Simulation summary

EAM (force field) gives Ag₈TiZr (C2/m) an atomic volume of 17.8 Å^3/atom.
MACE-MPA-0 (machine-learned potential) gives Al₄Rh₃ (R3̄m) an atomic volume of 15.0 Å^3/atom.
PET-OMat-S (machine-learned potential) predicts that ZnWN2 (P63/mmc) has an atomic volume of 10.1 Å^3/atom.
DFT-r2SCAN gives GaInP₂ (Cm) an atomic volume of 22.9 Å^3/atom.
HSE12s gives La2Ni3Pd4 (Fmmm) an atomic volume of 17.0 Å^3/atom.
DFT-PBEsol predicts that Sr2IrO4 (I4/mmm) has an atomic volume of 13.7 Å^3/atom. As measured, Sr2IrO4 (I41/acd) has a volume of 13.89 Å³/atom (diffraction).
PET-OMat-S (machine-learned potential) gives NiRhTa₅V (Pmm2) an atomic volume of 16.3 Å^3/atom.
r2SCAN+D3(BJ) gives P₂Zn (Pna2₁) an atomic volume of 19.3 Å^3/atom. Experimentally, P2Zn (P41212) has a volume of 19.99 Å³/atom (diffraction).
r2SCAN+D4 predicts that CaRb₂Se₄Zn₂ (C2/m) has an atomic volume of 27.8 Å^3/atom.
DFT-r2SCAN predicts that AgAlS₂ (Fdd2) has an atomic volume of 21.2 Å^3/atom. In experiments on AgAlS2 (P3m1), the volume is 18.14 Å³/atom (diffraction).
r2SCAN+rVV10 predicts that alpha-Pt₂Si has an atomic volume of 15.3 Å^3/atom. When it is measured, the volume is 15.49 Å³/atom (diffraction).
MACE-MPA-0 (machine-learned potential) gives Co₂IrRhZr₄ (Amm2) an atomic volume of 17.6 Å^3/atom.
DFT-PBEsol predicts that HfMg₂O₁₀Ti₃ (Cm) has an atomic volume of 11.8 Å^3/atom.
DFT-PBEsol predicts that Nb8Cu (Fmmm) has an atomic volume of 16.9 Å^3/atom.
DFT-r2SCAN gives Br₅InRb₂ (P4/mmm) an atomic volume of 39.3 Å^3/atom.
DFT-r2SCAN predicts that orthorhombic CsPbBr3 (Pnma) has an atomic volume of 38.5 Å^3/atom. As measured, it has a volume of 39.66 Å³/atom (293 K, diffraction).
PET-MAD-S 1.6 (machine-learned potential) gives In₂SSc₂ (R3̄m) an atomic volume of 22.3 Å^3/atom.
MACE-MPA-0 (machine-learned potential) gives AgAlSe₂ (R3̄m) an atomic volume of 23.6 Å^3/atom. As measured, AgAlSe2 (I-42d) has a volume of 23.83 Å³/atom (diffraction).
MACE-MPA-0 (machine-learned potential) predicts that Y4Ni3RuGa (Cm) has an atomic volume of 20.0 Å^3/atom.
r2SCAN+D3(BJ)-ATM gives YCuSi (P63/mmc) an atomic volume of 18.4 Å^3/atom. Experimentally, it has a volume of 18.49 Å³/atom (diffraction).
MACE-MPA-0 (machine-learned potential) gives MnAgIn2S4 (I-42m) an atomic volume of 25.0 Å^3/atom.
SevenNet-l3i5 (machine-learned potential) predicts that Sc2Zr3Ti3P4 (Pmm2) has an atomic volume of 17.2 Å^3/atom.
DFT-HSE06 predicts that In₂Ta₅Ti (I4/mmm) has an atomic volume of 18.5 Å^3/atom.
DFT-HSE06 predicts that BeNaP (P4/nmm) has an atomic volume of 15.7 Å^3/atom.